Computed values

Crystal, Symmetry, Case, lab value, Functional, Remark, Result
antifluorite magnesium stannide, -, -, volume 25.80 Å³/atom (diffraction), LDA, -, volume 24.6 Å³/atom
pyrite-type SnO2, Pa-3, -, "SnO2 (rutile, P42/mnm): formation enthalpy -138.8 kcal/mol, or -2.006 eV/atom", PBE+D2, doubtful: it includes the strain energy of another functional's geometry, energy of formation -1.73 eV/atom
tetragonal W2TiGeSi5, No. 107, -, -, PBEsol, -, volume 13.8 Å³/atom
rhombohedral silver aluminum telluride, No. 166, -, -, PBE, without LO-TO splitting, top optical phonon 260 cm-1
AlN, F-43m, -2% biaxial strain in the (111) plane, "unstrained AlN (zinc blende, F-43m): band gap 5.34 eV (indirect)", HSE06, -, calculated band gap 4.52 eV
TaNbN, Cm, -, -, r2SCAN, -, energy of formation -1.07 eV/atom
rhombohedral lithium hydroxide, No. 160, -4.5% uniaxial deformation along [0001], -, r2SCAN, -, lowest optical phonon at the zone centre (negative if imaginary) 363.0 cm⁻¹; mean electronic relative permittivity 2.445
cubic ordered Mo0.875W0.125, No. 229, -, -, r2SCAN+rVV10, doubtful, density of states within about 0.2 eV of the Fermi level 0.489 states/eV per atom
Ti2AlC MAX phase, P63/mmc, at 9 GPa, -, PET-OMat-S (machine-learned potential), -, lowest optical phonon at the zone centre (negative if imaginary) 100.8 cm⁻¹
In2AsSb, P3m1, -, -, PET-OMAD-S (machine-learned potential), -, volume 31.4 Å³/atom
tetragonal CuSn3O4, No. 99, biaxially strained by +3% in the (001) plane, -, rev-vdW-DF2, -, lattice constant a 3.960 Å; lattice constant c 8.751 Å; density 5.853 g/cm³; mean distance to the nearest neighbour 2.170 Å; shortest distance from O to its first shell of neighbours 2.001 Å; longest distance from O to its first shell of neighbours 2.291 Å
tetragonal Ba2ZnN2, No. 139, "(100) biaxial strain, ε∥ = -3%, ε⊥ = 0", -, LDA, without LO-TO splitting, top optical phonon 692 cm-1